DFT results

| formula | space group | experiment | theory | remark | average volume per atom [Å³ per atom] |
|---|---|---|---|---|---|
| Hf₂N₂O | C2/c | - | SevenNet-l3i5 (machine-learned potential) | - | 13 |
| chalcopyrite AgGaSe2 | I-42d | volume 24.26 Å³/atom (diffraction) | SevenNet-0 (machine-learned potential) | - | 26 |
| B₆P | R-3m | - | PET-OMat-S (machine-learned potential) | - | 9 |
| K₄SeS₄ | P-43m | - | MACE-MPA-0 (machine-learned potential) | - | 32 |
| L10 CuNi | - | - | MACE-MPA-0 (machine-learned potential) | - | 11 |
| VSe₂ | P-3m1 | - | vdW-DF | - | 23 |
| TiCr3Fe4S8 | P-3m1 | - | PBE | not the ground state; doubtful | 15 |
| CaZn₅ | P6/mmm | - | vdW-DF-cx | - | 17 |
| BaSi | Cmcm | volume 30.97 Å³/atom (diffraction) | MACE-MPA-0 (machine-learned potential) | - | 32 |
| SnGe₅ | P3m1 | - | PBE | - | 26 |
| SnSi3 | P-4m2 | - | GFN1-xTB (tight binding) | - | 24 |
| Ag₂S | Pn-3m | Ag2S (P21/c): volume 18.95 Å³/atom (diffraction) | SevenNet-l3i5+D3(BJ) (machine-learned potential) | - | 26 |
| rock-salt PbSe | Fm-3m | volume 28.67 Å³/atom (298 K, diffraction) | LDA | - | 27 |
| Hf₂Se₃S | Cm | - | PBE+D3(BJ) | - | 24 |
| InSb | - | volume 33.98 Å³/atom (diffraction) | PET-MAD-S 1.6 (machine-learned potential) | - | 35 |
| AlInBPAs₂ | C222₁ | - | MACE-MPA-0+D3(BJ) (machine-learned potential) | - | 21 |
| InAlGa2O6 | R3 | - | MACE-MPA-0 (machine-learned potential) | - | 10 |
| MgReN2 | P63/mmc | - | PBEsol | - | 10 |
| HfCl₄ | P2/c | volume 27.35 Å³/atom (diffraction) | SevenNet-0+D3(BJ) (machine-learned potential) | - | 27 |
| YScIn2Al8N12 | Cm | - | PBE | - | 12 |
| HfC | Immm | - | PBEsol | - | 12 |
| Cd3HgZnTe5 | Cm | - | Stillinger-Weber (force field) | - | 33 |
| BaThTe₄ | C2/m | - | PBEsol | - | 34 |
| nickeline (NiAs) | P6₃/mmc | volume 14.07 Å³/atom (diffraction) | PBEsol | - | 14 |
| Al₂SbAs | P-4m2 | - | PBE | - | 27 |
| AlGa₃N₄ | Cm | - | r2SCAN | - | 11 |
| In₃AlN₄ | P3m1 | - | PBEsol | - | 14 |
| ZrN | Immm | ZrN (Fm-3m): volume 11.99 Å³/atom (diffraction) | PBEsol | - | 12 |
| CaAg₂P₂ | I4/mmm | - | PBE | - | 19 |
| zinc-blende AlP | - | - | PBE+D3 | - | 21 |
| hexagonal TaSi₂ | - | volume 14.47 Å³/atom (diffraction) | SevenNet-0 (machine-learned potential) | - | 15 |
| Hf₂ZrCN₂ | I4/mmm | - | MACE-MPA-0 (machine-learned potential) | - | 12 |